How well do first-principles methods describe C2H4N4O3S (P21/c)?

Volume
- calculated, r2SCAN+rVV10: 10.24 Å³/atom
- measured: 10.69 Å³/atom (120 K, diffraction)